DFT results

| formula | symmetry | case | functional | remark | result | experiment |
|---|---|---|---|---|---|---|
| AlB2P3 | #36 | (110) facet, film thickness 10.3 Å | r2SCAN+D4 | - | ionization potential 5.33 eV | - |
| InGa5Al2P6Sb2 | #42 | - | GFN1-xTB (tight binding) | - | longitudinal speed of sound in a polycrystal 5.143 km/s; transverse speed of sound in a polycrystal 2.755 km/s; elastic Debye temperature 318.9 K | - |
| Cs2AgInBr3Cl3 | #42 | - | DFT-PBEsol | doubtful | hole mass (harmonic mean over directions) 0.494 m_e | - |
| SrHf5 | #10 | - | DFT (r2SCAN) | - | lattice constant a 6.130 Å; lattice constant b 3.179 Å; lattice constant c 7.807 Å; density 10.76 g/cm³; mean distance to the nearest neighbour 3.055 Å; β of the conventional cell 96.17 ° | - |
| FeB-type zirconium monogermanide | - | (100) facet, film thickness 10.5 Å | DFT-PBE | - | density of states within about 0.2 eV of the Fermi level 0.565 states/eV per atom | - |
| Pb3S2Se | P2/m | P substituting for Se, 1 in 4 | DFT-PBEsol | - | lattice constant a 7.268 Å; lattice constant b 4.169 Å; lattice constant c 10.33 Å; mean distance from the doped site to its 6 nearest neighbours 2.881 Å; change in volume per atom -2.002 % | - |
| MnNiGe | #194 | Al at the Ge position, -2% biaxial strain in the (0001) plane (indexed on the ordered cell), 25% Al doping | DFT-PBE | - | density of states within about 0.4 eV of the Fermi level 0.664 states/eV per atom; spin polarisation near the Fermi level -20.28 %; net spin moment of the cell 11.59 μB; largest spin moment on one atom 2.916 μB | - |
| VTaO4 | #65 | (100) facet, film thickness 9.9 Å | DFT (LDA) | - | magnetic moment 0.29 μB/atom | - |
| Sc2NiAl3 | P-3m1 | - | PET-OMat-S (machine-learned potential) | - | bulk modulus 86 GPa | - |
| HgCdSTe | #160 | (11-20) facet, film thickness 6.7 Å | DFT-PBEsol | - | electron affinity 3.94 eV | - |
| LiOH (anhydrous lithium hydroxide) | #129 | Mg at the Li position, 1 out of 16 | rev-vdW-DF2 | - | substitution energy 1.22 eV | - |
| Ru4CoNiAl6 | #65 | (010) facet, film thickness 12.4 Å | DFT-PBEsol | - | work function 4.87 eV | - |
| Ta2PdS6 | #12 | ultrathin sheet, thickness of 2 layers | rev-vdW-DF2 | - | density of states within about 0.2 eV of the Fermi level 0.152 states/eV per atom | - |
| RuFe2Ni | P4/mmm | (110) surface, 6.3 Å film | DFT-PBE | - | mean distance to the nearest neighbour 2.473 Å; distance between the film's outermost nuclei 4.333 Å; shortest distance between two atoms 2.401 Å | - |
| Mn2Al5 | P4/mbm | (100) surface, 4.4 Å film | DFT-PBE | - | mean distance to the nearest neighbour 2.550 Å; distance between the film's outermost nuclei 4.279 Å; shortest distance between two atoms 2.535 Å | - |
| stephanite (Ag5SbS4) | - | - | SevenNet-0 (machine-learned potential) | - | volume 22.7 Å³/atom | volume = 21.06 Å³/atom (diffraction) |
| K2TaNbO6 | C2 | - | DFT-PBEsol | - | calculated widest gap near the Fermi level 1.776 eV; calculated gap between filled and empty levels 1.776 eV | KTa0.5Nb0.5O3 (alloy): band gap = 3.6 eV |
| BaPbTi2O6 | #107 | F at the O position (next to 2 Ti), 1 out of 24 | BLYP | doubtful: it includes the strain energy of another functional's geometry | substitution energy 0.01 eV | - |
| Al2In4As5P | #1 | - | DFT-PBE | - | formation energy -0.32 eV/atom | - |
| ReRu | #164 | (10-10) facet, film thickness 7.1 Å | DFT (LDA) | - | density of states within about 0.2 eV of the Fermi level 0.977 states/eV per atom | - |
| BiSbSeS2 | R3m | - | PET-OMat-S+D3(BJ) (machine-learned potential) | - | formation energy -0.39 eV/atom | - |
| ordered Si1.5Ge1.5N4 | #166 | - | DFT (r2SCAN) | - | formation energy -0.64 eV/atom | - |
| Fe (elemental iron) | #225 | (110) facet, film thickness 12.0 Å | CHGNet 0.3.0 (machine-learned potential) | - | surface energy 1.78 J/m2 | Fe (Im-3m): mean surface energy = 1.95 J/m² (in ultra high vacuum or helium) |
| chalcopyrite MgSiP2 | I-42d | - | DFT-PBEsol | - | volume 20.7 Å³/atom | volume = 20.65 Å³/atom (diffraction) |